Benchmark for UTiNb2O10 (Fddd)

Volume: calculated: DFT (r2SCAN) 13.63 Å³/atom; r2SCAN+rVV10 13.38 Å³/atom | measured: 13.14 Å³/atom (diffraction)